{"formula": "rock-salt ScN", "sg": "Fm-3m", "xc": "HSE06", "calculated smallest direct gap [eV]": 2.018, "experiment": "smallest direct gap = 2.1 eV (rock-salt)"}
{"formula": "Bi2SeS2", "sg": "Pm, No. 6", "xc": "PET-OMat-S+D3(BJ) (machine-learned potential)", "volume [Å³ per atom]": 27}
{"formula": "Tl2CdSnTe4", "sg": "I-42m, No. 121", "case": "(100) surface plane, slab thickness = 13.0 Å", "xc": "PBE0@PBE", "calculated band gap [eV]": 2.0}
{"formula": "LaCoSi", "sg": "P4/nmm, No. 129", "case": "neutral hydrogen at an interstitial site (H_{i}), 24-atom supercell, referenced to the pure elements", "xc": "PBEsol", "defect formation energy [eV]": -0.6}
{"formula": "Cd2SSe", "sg": "Pmc21", "case": "(010) surface, 14.6 Å film", "xc": "Stillinger-Weber (force field)", "surface energy [J/m²]": 0.7}
{"formula": "CsFe2As2", "sg": "I4/mmm, No. 139", "xc": "PBEsol", "lattice constant a [Å]": 3.706, "lattice constant c [Å]": 15.24, "density [g/cm³]": 6.259, "mean distance to the nearest neighbour [Å]": 2.571, "shortest distance between two atoms [Å]": 2.325, "experiment": "a = 3.894 Å (single crystal, single-crystal diffraction)"}
{"formula": "Y2Sc3AlN6", "sg": "Cm, No. 8", "case": "neutral vacant nitrogen site (Va_{N}) (next to 1 Sc and 4 Y), cell size N_atoms = 36", "xc": "PBEsol", "mean outward shift of the defect site's first shell of neighbours [Å]": 0.054, "largest shift of a host atom [Å]": 0.152}
{"formula": "In4Ga3P6As", "sg": "Cm", "case": "Sn substituting for P (site 5 of 6), 1 in 12", "xc": "r2SCAN", "lattice constant a [Å]": 18.02, "lattice constant b [Å]": 4.061, "lattice constant c [Å]": 10.04, "mean distance from the doped site to its 4 nearest neighbours [Å]": 2.676, "change in volume per atom [%]": 2.503}
{"formula": "α-cristobalite silicon(IV) oxide", "case": "neutral vacant oxygen site (Va_{O}), supercell size: 24 atoms, chemical potential limit: O-rich", "xc": "SevenNet-0 (machine-learned potential)", "defect formation energy [eV]": 5.3}
{"formula": "SnPtSSe3", "sg": "P3m1", "case": "Bi substituting for S, 1 in 4", "xc": "vdW-DF-C09", "remark": "doubtful: it includes the strain energy of another functional's geometry", "substitution energy [eV]": 1.5}
{"formula": "SnSb (tin antimonide)", "case": "slab cut parallel to the (001) plane, ~9 Å thick, outermost Sn replaced by Y", "xc": "PBE", "work function [eV]": 4.0}
{"formula": "MgCdZn2S4", "sg": "R3m, No. 160", "case": "aluminum-for-zinc substitution (Al_{Zn}) (site 1 of 2), 1/8 substitution", "xc": "PBE", "remark": "doubtful: it includes the strain energy of another functional's geometry", "substitution energy [eV]": 0.6}
{"formula": "SnSi9", "sg": "R3m, No. 160", "case": "aluminum-for-tin substitution (Al_{Sn}), 1/4 substitution", "xc": "MACE-MPA-0 (machine-learned potential)", "substitution energy [eV]": -0.3}
{"formula": "MgZnCl4", "sg": "C2/m, No. 12", "case": "freestanding sheet, 2 ML", "xc": "PBE0@PBE", "ionization potential [eV]": 9.4}
{"formula": "NbW3S8", "sg": "Cm", "case": "sheet, 1 layer", "xc": "r2SCAN+D3(BJ)", "density of states within about 0.2 eV of the Fermi level [states/eV per atom]": 0.295}
{"formula": "FeCoNi", "sg": "Imm2, No. 44", "xc": "PBEsol", "density of states within about 0.2 eV of the Fermi level [states/eV per atom]": 1.124, "mean Fermi velocity [10⁵ m/s]": 2.478, "spin polarisation near the Fermi level [%]": -66.80, "largest spin moment on one atom [μB]": 2.512}
{"formula": "CuSn4", "sg": "Ccce, No. 68", "case": "(110) surface plane, slab thickness = 11.1 Å", "xc": "PBEsol", "work function [eV]": 4.2}
{"formula": "SnSi4CGe4", "sg": "Cm, No. 8", "case": "neutral vacant silicon site (Va_{Si}) (site 4 of 4), cell size N_atoms = 30", "xc": "PBEsol", "density of states within about 0.4 eV of the Fermi level [states/eV per atom]": 0.251}
{"formula": "WIrO4", "sg": "P21/c, No. 14", "case": "(001) surface plane, slab thickness = 7.8 Å", "xc": "PBE", "work function [eV]": 5.3}
{"formula": "CsSeO4", "sg": "I41/amd", "xc": "PBEsol", "remark": "doubtful", "density of states within about 0.4 eV of the Fermi level [states/eV per atom]": 0.802}
{"formula": "B5AlSb6", "sg": "P3m1", "xc": "PBEsol", "lattice constant a [Å]": 3.759, "lattice constant c [Å]": 18.98}
{"formula": "In3Ga2P3As2", "sg": "Cm, No. 8", "case": "(010) surface plane, slab thickness = 6.2 Å", "xc": "PBE", "electron affinity [eV]": 4.5}
{"formula": "In2GaAl3SbAs5", "sg": "Cm, No. 8", "xc": "PET-OMat-S (machine-learned potential)", "volume [Å³ per atom]": 27}
{"formula": "InAlNSb", "sg": "P3m1", "case": "neutral Al vacancy, 36-atom cell", "xc": "PBEsol", "density of states within about 0.4 eV of the Fermi level [states/eV per atom]": 0.223}
{"formula": "TaNbN2", "sg": "P-6m2, No. 187", "xc": "SevenNet-l3i5 (machine-learned potential)", "shear modulus (Hill average) [GPa]": 190.5, "Young's modulus (Hill average) [GPa]": 480.4, "elastic constant C11 [GPa]": 554.8, "elastic constant C12 [GPa]": 244.4, "elastic constant C13 [GPa]": 151.7, "elastic constant C33 [GPa]": 830.1}
{"formula": "HfZrO4", "sg": "P-4m2", "case": "N substituting for O (next to 2 Hf), under -1% of biaxial strain in the (001) plane, 6.25% N", "xc": "PBE", "net spin moment of the cell [μB]": 1, "largest spin moment on one atom [μB]": 0.415}
{"formula": "SiGe", "sg": "Pmma, No. 51", "case": "neutral silicon on the germanium site (Si_{Ge}), cell size N_atoms = 32", "xc": "revPBE", "calculated widest gap near the Fermi level [eV]": 0.372, "calculated gap between filled and empty levels [eV]": 0.372, "experiment": "Si0.5Ge0.5 (alloy, amorphous): optical gap = 1.45 eV (film, hydrogenated a-Si,Ge:H, about 50 at.% Ge, glow discharge, Tauc plot)"}
{"formula": "Ge5Si9", "sg": "R3m", "case": "Al substituting for Ge (site 5 of 5), 1 in 15", "xc": "PBEsol", "calculated gap between filled and empty levels [eV]": 0.000}
{"formula": "Al8As2PN5", "sg": "P1, No. 1", "case": "near configuration", "xc": "MACE-MPA-0+D3(BJ) (machine-learned potential)", "interaction energy of the pair (negative for attraction) [eV]": 1.585}
{"formula": "GaAs (gallium monoarsenide)", "sg": "R-3m, No. 166", "case": "(0001) surface plane, slab thickness = 20.0 Å", "xc": "LDA", "remark": "doubtful: it includes the strain energy of another functional's geometry", "surface energy [J/m²]": 1.4, "experiment": "GaAs (F-43m): surface energy = 0.73 J/m² (single crystal, (110) face, indentation bend fracture)"}
{"formula": "In2Al2Se5S", "sg": "C2, No. 5", "xc": "r2SCAN", "remark": "doubtful: it includes the strain energy of another functional's geometry", "energy of formation [eV per atom]": -0.8}
{"formula": "Na2Se", "case": "(110) film, about 10 Å thick", "xc": "r2SCAN", "electron affinity [eV]": 2.2}